According to DFT-PBEsol, Ge₂Bi₂Te₅ in Cm, monoclinic (remark: doubtful: it includes the strain energy of another functional's geometry) has a heat of formation of -0.08 eV/atom. When Ge2Bi2Te5 (P-3m1) is measured, the formation enthalpy is -210 kJ/mol (powder, 298 K, EMF of concentration cells). According to RPBE, Sr2SnNbO6 in P4/mmm (remark: doubtful: it includes the strain energy of another functional's geometry) has a heat of formation of -2.28 eV/atom.